Simulation summary

compound & space group & system & method & remark & result & observed \\
\hline
Ca2TiSnO6 & #123 & - & GGA-PBEsol & doubtful: it includes the strain energy of another functional's geometry & formation energy -2.65 eV per atom & - \\
HfPtSe4 & #164 & tin on the platinum site, 1 of 4 replaced & GGA-PBE & doubtful: the average over energy may be far from the value at the Fermi level itself, and can even change the other way & density of states within about 0.4 eV of the Fermi level 0.104 states/eV per atom & - \\
KAu5 & #191 & strontium on the potassium site, 1 of 6 replaced & GGA-PBE & - & density of states within about 0.4 eV of the Fermi level 0.249 states/eV per atom & - \\
Hf2TiC3 & #71 & (001) surface, d_slab = 4.8 Å & GGA-PBE & - & density of states within about 0.2 eV of the Fermi level 0.448 states/eV per atom & - \\
ordered MgGa0.5Al1.5O4 & #1 & neutral oxygen monovacancy (site 7 of 8), 28-atom supercell, referenced to the pure elements & MACE-MPA-0+D3(BJ) (machine-learned potential) & - & formation energy 4.23 eV & - \\
SnSi2Ge3 & #156 & neutral silicon monovacancy (site 2 of 2), cell size N_atoms = 24 & GGA-PBE & - & density of states within about 0.4 eV of the Fermi level 0.234 states/eV per atom & - \\
TaSnSe4 & #10 & 2D sheet, 4-layer slab & DFT-LDA & - & work function 5.54 eV & - \\
PtNiSi2 & #26 & (010) surface, d_slab = 5.8 Å & GGA-PBEsol & - & work function 4.81 eV & - \\
AsP & - & (11-20) film, about 9 Å thick, with Sb for the outermost As & revPBE & doubtful: the cells may differ in a second way, such as a distortion that only some of them made, so their differences needn't come from the stated change & density of states within about 0.2 eV of the Fermi level 0.127 states/eV per atom & - \\
ordered Al0.125In0.875Te0.25Se0.375S0.375 & #156 & - & PBE+D3(BJ) & - & volume 28.7 Å³ per atom & - \\
NbSSe & #164 & 2D sheet, 2-layer slab & GGA-PBEsol & - & density of states within about 0.2 eV of the Fermi level 0.854 states/eV per atom & - \\
fcc Al & - & - & GGA-PBE & - & lattice constant a 4.034 Å; density 2.730 g/cm³; mean distance to the nearest neighbour 2.853 Å; shortest distance between two atoms 2.853 Å & a = 4.04 Å (fcc, 298 K), density 2.7 g/cm³ (fcc) \\
Al2B3N5 & #8 & carbon on the nitrogen site (site 3 of 5), 6.67% C substitution & GGA-PBE & - & theoretical widest gap near the Fermi level 2.204 eV; theoretical gap between filled and empty levels 0.000 eV & - \\
zinc-blende CdO & - & (110) surface, d_slab = 10.8 Å & PET-OMAD-S (machine-learned potential) & - & surface energy 0.83 J/m² & CdO (Fm-3m): mean surface energy 0.5 J/m² (rough surface enthalpy from heat of dissolution of powder, heat of solution calorimetry) \\
Hf3S5Se & #8 & 2D sheet, 2-layer slab & HSE06@PBE & - & theoretical band gap 1.73 eV & bulk Hf3S5Se (alloy, P-3m1): band gap 1.73 eV (300 K, optical absorption edge) \\
ordered AlP0.75As0.25 & #38 & neutral phosphorus monovacancy (site 1 of 2), 32-atom supercell, referenced to the pure elements & r²SCAN & - & formation energy 4.64 eV & - \\
ordered In0.75Ga0.25Se0.5S0.5 & #156 & neutral sulfur monovacancy (next to 3 In), 32-atom supercell, referenced to the pure elements & PET-MAD-S 1.6 (machine-learned potential) & doubtful: it includes the strain energy of another functional's geometry & formation energy 2.77 eV & - \\
zinc-blende InP & - & (110) surface, d_slab = 22.8 Å & AM05 & doubtful: it includes the strain energy of another functional's geometry & surface energy 0.61 J/m² & surface energy 0.86 J/m² ((110) face, fracture surface energy) \\
Cs2PdHgI6 & #139 & - & PW91 & - & mean electron effective mass 0.33 electron masses & - \\
rhombohedral Bi2Se3 & #166 & 2D sheet, 1L nanosheet & r²SCAN & - & electron affinity 4.93 eV & - \\
PbMnCl2I2 & #10 & - & MACE-MPA-0+D3(BJ) (machine-learned potential) & - & lowest optical phonon at the zone centre (negative if imaginary) 47.46 cm⁻¹ & - \\
Bi2Te2Se & #166 & 2D sheet, 1L nanosheet & DFT-LDA & - & theoretical smallest direct gap 1.142 eV & bulk Bi2Te2Se (kawazulite, rhombohedral tetradymite-type, R-3m): band gap 0.3 eV (single crystal, 295 K, infrared reflectance with Kramers-Kronig analysis) \\
YAlO3 & #167 & (11-20) surface, d_slab = 7.9 Å & optB88-vdW & - & ionization potential 6.62 eV & - \\
ordered Mg0.25Zn0.75S & #156 & (11-20) surface, d_slab = 9.6 Å & HSE06@PBE & - & theoretical smallest direct gap 3.929 eV & Mg0.25Zn0.75S (alloy, P63mc): band gap 3.95 eV (film, 300 K, optical transmission) \\